DFT results

MoSi2-type Cr2Al was studied in PET-OMat-S (machine-learned potential), where its atomic volume equals 12.9 Å³/atom.

Within MACE-MPA-0 (machine-learned potential), CoMg3O4 (Pm, no. 6) is found to have an atomic volume of 12.2 Å³/atom.

LaCo2B2 (I4/mmm, no. 139) (biaxial ε∥ = +0.8%, (001) plane) was studied in LDA, where its atomic volume equals 12.8 Å³/atom.

GaAlO3 (Cm, no. 8) (biaxial ε∥ = +0.75%, (001) plane) was studied in GGA-PBEsol, where its atomic volume equals 10.1 Å³/atom.

Within GGA-PBE, Zr2CN (P-1) is found to have an atomic volume of 12.6 Å³/atom.

Within PET-OMat-S (machine-learned potential), Ta2MoCo9 (R-3m, no. 166) (uniaxial strain ∥ [0001]: -1.6%) is found to have an atomic volume of 11.7 Å³/atom.

Within GGA-PBEsol, Sc3Si6N11 (P4bm) is found to have an atomic volume of 11.3 Å³/atom.

Within r²SCAN, ordered Ge0.5Sn0.5N (R-3m, no. 166) (pressurized to 7.5 GPa) is found to have an atomic volume of 12.4 Å³/atom.

Within LDA, HfFe6Ga6 (Immm) is found to have an atomic volume of 12.7 Å³/atom.

Sn2MgO3 (P4/nmm, no. 129) was studied in rev-vdW-DF2, where its atomic volume equals 17.6 Å³/atom.

Ba3Ti2SnO9 (Cmmm, no. 65) was studied in rigid-ion Morse (force field), where its atomic volume equals 13.2 Å³/atom.

MgZr2O5 (Cmcm, no. 63) was studied in GGA-PBEsol, where its atomic volume equals 13.4 Å³/atom.

Within GGA-PBE, double perovskite Ba2NiWO6 is found to have an atomic volume of 13.4 Å³/atom. As measured, Ba2NiWO6 (Fm-3m) has a volume of 13.11 Å³/atom (diffraction).

Ce2SrPbO6 (R3, no. 146) (biaxial ε∥ = -2%, (11-20) plane) was studied in MACE-MPA-0 (machine-learned potential), where its atomic volume equals 16.4 Å³/atom.

SrCu2O3 (Cmmm) (-2% biaxial strain in the (001) plane) was studied in RPBE, where its atomic volume equals 14.0 Å³/atom.

Within MACE-MPA-0 (machine-learned potential), LaLuSc2O6 (R3, no. 146) is found to have an atomic volume of 14.6 Å³/atom.